Calculated properties

We ran DFT (r2SCAN) on zirconium tin silicide (ZrSnSi) (space group C2/c, #15) and found that its incompressibility is 110 GPa.
We ran DFT (r2SCAN) on Tl2Cu2SnTe4 (space group Fmm2) and found that its calculated electronic band gap is 0.28 eV.
When the tetrasulfur dinitride (100) surface (space group P4_2nm, #102) is calculated with DFT (r2SCAN), the specific surface energy is 0.05 J m-2.
When SrNi2P2O8 (space group P-1, #2) is calculated with r²SCAN+U, the calculated density is 4.37 g/cc and the decomposition energy (negative if stable) is -6 meV/atom.
When the chalcopyrite lithium indium diselenide (102) surface is calculated with DFT (r2SCAN), the specific surface energy is 0.49 J m-2.
When the (10-1) surface of Cd2FeSbO6 (space group P21/c) is calculated with DFT (r2SCAN), the specific surface energy is 1.24 J m-2.
When BaLa4Ti4O15 (space group P3c1) is calculated with a calculation of effective masses (r²SCAN on HSE06's structure, without spin-orbit coupling) (remark: or more), the heaviest principal electron mass is 50 mₑ.
We ran hybrid DFT (HSE06) on barium magnesium tantalate (space group P-3m1, #164) and found that its total magnetic moment per atom is 0.00 μB/atom.
We ran DFT (r2SCAN) on nickel gold fluoride (NiAuF6) (space group P-1, #2) and found that its MFP below which phonons contribute 50% of κ_lat at 300 K (r²SCAN, BTE) is 27.0 nm and its four-phonon contribution to the total scattering rate of heat-carrying phonons at 300 K (BTE, r2SCAN) is 7.1 %.
When the (110) facet of cesium vanadium chloride (Cs2VCl6) (space group Fm-3m, #225) is calculated with DFT (r2SCAN), the specific surface energy is 0.13 J m-2.
We ran r²SCAN+rVV10 on the (021) facet of sodium nickel sulfide (Na2NiS2) (space group Cmc2_1, #36) (without spin polarization) and found that its specific surface energy is 0.60 J m-2.
When CaBi2Nb2O9 (space group Cmc21) is calculated with r²SCAN+rVV10, the incompressibility is 83 GPa.
We ran MPB, on r²SCAN with the gap of HSE06 on monoclinic lanthanum tantalate and found that its min. pitch of two adjacent waveguides operating at 633 nm is 988 nm.
We ran r²SCAN, from the optical spectrum on nickel aluminum silicide (Ni8AlSi2) (space group R-3c, #167) and found that its intraband plasma energy ħω_p is 2.29 eV.
Experiment gives BaS2 (C2/c) a volume of 29.04 Å³/atom (diffraction). We ran rev-vdW-DF2 on barium disulfide (space group C2/c, #15) and found that its volume per atom is 29.0 Å³/atom.
When iron titanium oxide (Fe7Ti5O18) (space group P1, #1) is calculated with r²SCAN+U, the calculated density is 4.83 g/cc and the decomposition energy (negative if stable) is 11 meV/atom.
When Na6OTe2 (space group P-3m1, #164) is calculated with DFT (r2SCAN), the lattice thermal conductivity along the most conductive direction at 300 K (BTE, r2SCAN) is 1.18 W m-1 K-1.
We ran DFT (r2SCAN) on cerium thorium oxide (Ce3Th4O14) (space group C2/m, #12) and found that its incompressibility is 195 GPa.
We ran DFT (r2SCAN) on the (110) facet of Hf2Co intermetallic (space group I4/mcm, #140) and found that its work function is 3.67 eV.
We ran DFT (r2SCAN) on strontium ruthenium silicide (SrRuSi2) (space group Cmcm, #63) and found that its volume per atom is 19.6 Å³/atom.
When platinum(II) sulfide (space group R-3m, #166) is calculated with optB86b-vdW, the total magnetic moment per atom is 0.00 μB/atom.
When the (11-20) facet of erbium gallium oxide (ErGaO3) (space group P6_3cm, #185) is calculated with DFT (r2SCAN), the specific surface energy is 0.99 J m-2.
When MgPd2 intermetallic (space group Cmcm, #63) is calculated with G0W0 from r²SCAN, the G0W0 electron lifetime at 2 eV is 8.8 fs, the G0W0 electron inelastic mean free path at 2 eV is 9.5 nm, the G0W0 electron inelastic mean free path at 5 eV is 1.88 nm, the quasihole lifetime at 2 eV from one-shot GW is 3.9 fs and the hole λ_inel (2 eV, G₀W₀) is 0.8 nm.
We ran r²SCAN+rVV10, with independent particles on lanthanum bismuth oxide (La3BiO) (space group Pm-3m, #221) and found that its imaginary part of the film's refractive index at 193 nm is 1.87, its Re(ñ) of the film at 193 nm is 1.01 and its thickness needed to block 193 nm light to OD 3 is 61 nm.